With GW (G₀W₀@r2SCAN), we obtain for tetragonal Cs1 Ir1 O4 Rb2 in I-4m2 (remark: doubtful) a calculated largest eigenvalue gap in the neighborhood of the Fermi level of 2.173 eV. Calculations on rhombohedral Al4 C5 Zr2 in R-3m with DFT (PBEsol) yield a density of states within about 0.4 eV of the Fermi energy of 0.175 states/eV per atom. With DFT (PBEsol), we obtain for V_La⁰ (14-fold site) in tetragonal La5 Sn1 Zn2 in I4/mcm (32-atom cell, from the pure elements) a defect formation enthalpy ΔHf of 1.61 eV. With hybrid DFT (HSE06), we obtain for a (110) film of Ti3RhPt2 (about 8 Å thick ({110} on the underlying tetragonal axes), with Au for the outermost Pt) a vacuum work function of 4.43 eV. With MACE-MPA-0 (machine-learned potential), we obtain for rhombohedral Al3 Pt4 Sc1 in R-3m a bulk modulus of 149 GPa. With DFT (r2SCAN), we obtain for W substituting for Ta in Mg4AlTaO8 in F-43m (1 in 4) (remark: doubtful) a maximum site-projected spin moment of 0.484 μ_B. Calculations on Mn substituting for Mg in Mg2PN3 in Cmc21 (1 in 16) with DFT (PBEsol) yield a net μ_spin per cell of 5 μ_B and a maximum site-projected spin moment of 3.933 μ_B. Calculations on hexagonal Ge6 Mg1 Ni6 in P6/mmm with r2SCAN+rVV10 yield a cell volume per atom of 13.1 Å³/atom. Calculations on TiTa2Si5Ge in C2 with PET-MAD-S 1.6 (machine-learned potential) yield a ΔHf of -0.45 eV per atom. With hybrid DFT (HSE06), we obtain for Li_In in antiperovskite Sc3InN in Pm-3m (1 in 8) a density of states within about 0.4 eV of the Fermi energy of 0.355 states/eV per atom. With PET-OMAD-S+D3(BJ) (machine-learned potential), we obtain for Mg2SeBr2 in C2/m a bulk modulus of 34 GPa. Calculations on Ir_Ag in chalcopyrite AgGaSe2 (1 in 8) with r2SCAN+rVV10 (remark: doubtful: the moment doesn't fit the electron count, so bands are partly filled on this k-mesh) yield a calculated E_LUMO − E_HOMO of 0.000 eV. With DFT (r2SCAN), we obtain for Sb substituting for Pd in BaPdCl4 in Pbcn (1 in 4) a substitution energy of -0.01 eV. With optB88-vdW, we obtain for Sc6As2S in C2/m a ΔHf of -1.19 eV per atom. With DFT (PBEsol), we obtain for a neutral N vacancy (site 3 of 8) in Y3Sc4InN8 in R3m (48-atom cell) a calculated E_LUMO − E_HOMO of 0.000 eV. With DFT (PBEsol), we obtain for the monoclinic Br1 H1 K2 O1(100) surface in P21/m (12.6 Å film) a calculated band gap of 3.38 eV. With evGW@r2SCAN, we obtain for tetragonal Cu2 Li1 S4 Ta1 in P-42m a calculated band gap of 3.51 eV. With DFT (r2SCAN), we obtain for V_Pt⁰ (7-fold site) in monoclinic Ag2 La3 Pt7 in C2/m (36-atom cell) a density of states within about 0.4 eV of the Fermi energy of 0.517 states/eV per atom. Calculations on FrK2NbO4 in I-42m with vdW-DF-cx yield a ΔHf of -2.24 eV per atom. With DFT (LDA), we obtain for V_Sb⁰ in tetragonal Au2 Sb1 Y5 in I4/mcm (32-atom cell) a density of states within about 0.4 eV of the Fermi energy of 0.993 states/eV per atom. With HISS, we obtain for the tetragonal Br5 Cs2 Mo1 O1(100) surface in I4mm (3.7 Å film) a calculated band gap of 3.49 eV. Calculations on the monoclinic O2 Rb1(010) surface in C2/c (4.5 Å film) with PET-OMAD-S (machine-learned potential) yield a surface energy per unit area of 0.23 J/m². With DFT (LDA), we obtain for the orthorhombic Au1 K1 Se1(010) surface in Cmcm (12.2 Å film) (remark: doubtful: it includes the strain energy of another functional's geometry) a surface energy per unit area of 0.26 J/m². With MACE-MPA-0 (machine-learned potential), we obtain for Mo_Re⁰ (site 2 of 2) in a sheet of Mo1 Re1 S4 (36-atom cell, from the pure elements) a defect formation enthalpy ΔHf of -1.16 eV. Calculations on a (10-10) slab of Cr1 Ge1 (about 12 Å thick) with DFT (PBEsol) yield a calculated band gap of 0.00 eV. Calculations on P substituting for As (6-fold site) in La2PtAs2 in P63/mmc (1 in 12) with hybrid DFT (HSE06) yield a density of states within about 0.4 eV of the Fermi energy of 0.145 states/eV per atom. With BEEF-vdW, we obtain for Nb_Fe in full-Heusler FeCo2Ga (1 in 8) a net μ_spin per cell of 36.98 μ_B and a maximum site-projected spin moment of 2.793 μ_B. Calculations on the monoclinic As1 Fe1 Se1(100) surface in P21/c (10.7 Å film) with hybrid DFT (HSE06) yield a calculated Eg^dir of 1.105 eV. In the lab, bulk As1 Fe1 Se1 (P21/c) shows a band gap of 0.6 eV (Arrhenius slope of resistivity). Calculations on Zn substituting for Cu in CaLaCuSe2Te in Cmcm (1 in 6) with hybrid DFT (HSE06) yield a substitution energy of 0.75 eV. With DFT (r2SCAN), we obtain for monoclinic Cd2 Mg3 O6 Zn1 in Cm (remark: doubtful: it includes the strain energy of another functional's geometry) a ΔHf of -2.12 eV per atom. Calculations on In_Zn (next to 9 Ni and 3 Zn) in hexagonal Ni3 Zn4 in P63/m (1 in 16) with SG4 yield a substitution energy of 0.26 eV. Calculations on monoclinic Hg2 O1 Rb4 in C2/m with BEEF-vdW (remark: doubtful: it includes the strain energy of another functional's geometry) yield a ΔHf of -0.50 eV per atom.